Simulation summary

aluminum tantalate (space group P4̄m2) | rev-vdW-DF2 | volume: 9.9 Å³ per atom [experiment: AlTaO4 (C2/m): volume 11.73 Å³/atom (diffraction)]
ordered Zr₀.₅Ti₀.₅S₂ (space group P4̄m2), at p = 16 GPa | LDA | volume: 16.4 Å³ per atom
HfMoC (space group P3m1) | PET-OMAD-S (machine-learned potential) | shear modulus (Hill average): 76.57 GPa | Young's modulus (Hill average): 204.2 GPa | elastic constant C11: 375.0 GPa | elastic constant C12: 108.2 GPa | elastic constant C13: 124.8 GPa | elastic constant C33: 371.0 GPa
spinel AlO₄V₂ (space group Fd3̄m) | PBE | volume: 9.9 Å³ per atom [experiment: volume 9.82 Å³/atom (diffraction)]
AlCu₂O₄Sc (space group C2/m) | MACE-MPA-0+D3(BJ) (machine-learned potential) | bulk modulus: 155 GPa
La₂O₆PbZr (space group P2₁/c) | PBEsol | formation energy: -2.94 eV per atom
Cu₂Pt₃ (space group P3̄m1) | SevenNet-0 (machine-learned potential) | lowest optical phonon at the zone centre (negative if imaginary): 64.40 cm⁻¹
As₃Sn₄ (space group R3̄m) | PBEsol | lattice constant a: 4.084 Å | lattice constant c: 35.85 Å | density: 6.729 g/cm³ | mean distance to the nearest neighbour: 2.802 Å | shortest distance from Sn to its first shell of neighbours: 2.763 Å | longest distance from Sn to its first shell of neighbours: 2.988 Å [experiment: a = 4.09, c = 36.06 Å (laitakarite type)]